Q: What does RPBE give for a sheet of SbPbPCl (remark: doubtful)?
A: The N(E) within ~0.2 eV of E<sub>F</sub> is 0.304 states/eV per atom.

Task: estimate the LDA result for a sheet of ordered SnS<sub>0.5</sub>Se<sub>0.5</sub>.
Answer: ionization energy 4.60 eV

Q: What does r2SCAN give for O1 Ta1 Te1 (Cmmm)?
A: The N(E) within ~0.2 eV of E<sub>F</sub> is 0.546 states/eV per atom.

Task: estimate the PBE result for Al1 Se3 Y1 (R-3c).
Answer: ΔE<sub>f</sub> -1.17 eV atom⁻¹

Experiment gives LiF (Fm-3m) a highest zone-centre phonon of 305.2 cm⁻¹.
Q: What does PBE+D3 give for griceite (LiF) (remark: without LO-TO splitting)?
A: The highest Γ-point phonon frequency is 313 cm-1.

Q: What does HSE06 give for Ge2 Hf1 O8 Si1 (Pmmm)?
A: The calculated electronic band gap is 3.12 eV.

Q: What does PBEsol+D3 give for Cd1 Li2 S4 Sn1 (I-42m)?
A: The CBM effective mass is 0.24 mₑ.

Q: What does mBJ give for Al1 La1 O6 Pb1 Ti1 (P4<sub>2</sub>/mmc) (remark: doubtful)?
A: The direction-averaged hole mass m<sub>h</sub> (harmonic mean) is 0.984 mₑ.

Q: What does rev-vdW-DF2 give for InScN2 (R3m)?
A: The ΔE<sub>f</sub> is -0.93 eV atom⁻¹.

Q: What does r2SCAN give for orthorhombic SnF<sub>2</sub> (remark: doubtful: it includes the strain energy of another functional's geometry)?
A: The ΔE (vs. P41212 phase) is 0.09 meV atom⁻¹.

Task: estimate the PBE result for Co2 Mn2 N1 (Cmmm) (+1% uniaxial strain along [100]).
Answer: cell volume per atom 10.5 A^3/atom

Task: estimate the PBE result for CsLiCrO4 (F-43m) (+3% biaxial strain in the (111) plane, other dimensions held) (remark: doubtful).
Answer: direction-averaged hole mass m<sub>h</sub> (harmonic mean) 2.962 mₑ

When ScN (Fm-3m) is measured, the highest zone-centre phonon is 340.7 cm⁻¹ (film, spectroscopic ellipsometry).
Q: What does revPBE give for rock-salt ScN (Fm-3m) (remark: without LO-TO splitting)?
A: The highest Γ-point phonon frequency is 273 cm-1.

Q: What does PBE give for Ba1 Hf2 O6 Sr1 (P4/mmm)?
A: The calculated minimum direct band gap is 3.964 eV.

Measurements on unstrained Ga2O3 (α, corundum, R-3c) find a band gap of 5.1 eV.
Task: estimate the HSE06@PBE result for corundum-type Ga<sub>2</sub>O<sub>3</sub> (+1.5% uniaxial strain along [1-100]).
Answer: calculated electronic band gap 4.30 eV

Task: estimate the r2SCAN result for ordered Si<sub>2.5</sub>Ge<sub>0.5</sub>C<sub>2</sub> (Imm2) (-1.5% biaxial strain in the (001) plane) (remark: doubtful).
Answer: E<sub>strained</sub> − E<sub>unstrained</sub> 6.061 meV atom⁻¹

Task: estimate the SevenNet-0 (machine-learned potential) result for Ca2 Mn1 O6 V1 (P4/mmm).
Answer: Voigt–Reuss–Hill shear modulus 62.64 GPa, E<sub>Hill</sub> 162.5 GPa, C11 221.7 GPa, C12 98.75 GPa, C13 96.06 GPa and C33 180.9 GPa

Q: What does PBE give for Mn4 Sm3 Sn4 (Immm)?
A: The ΔE<sub>f</sub> is -0.29 eV atom⁻¹.

Task: estimate the PBE result for C1 Cr3 Re1 Zr9 (P6<sub>3</sub>/mmc).
Answer: ΔE<sub>f</sub> -0.07 eV atom⁻¹

Measurements on WO3 (P21/c) at ambient pressure find a smallest direct gap of 3.5 eV (direct optical gap, photoelectrochemical).
Task: estimate the HSE06@PBE result for tetragonal WO<sub>3</sub> (P4/ncc) (at 8 GPa).
Answer: calculated minimum direct band gap 2.980 eV

Measurements on CdSe (P63mc) find a bulk modulus of 54 GPa (polycrystal, 298 K).
Task: estimate the LDA result for wurtzite CdSe (P6<sub>3</sub>mc).
Answer: K<sub>0</sub> 58 GPa

Experiment gives unstrained MgTa2O6 (P42/mnm) a band gap of 4.28 eV (absorption edge in optical transmission).
Q: What does PBE give for MgTa2O6 (P42/mnm) (+0.8% uniaxial strain along [001])?
A: The calculated electronic band gap is 2.83 eV.

Task: estimate the PBE result for TaNb3Sb4 (Fdd2).
Answer: cell volume per atom 21.5 A^3/atom

Q: What does PET-MAD-S 1.6 (machine-learned potential) give for PbZrO3 (Amm2)?
A: The lowest Γ-point phonon frequency excluding acoustic modes (imaginary reported as negative) is -70.83 cm-1.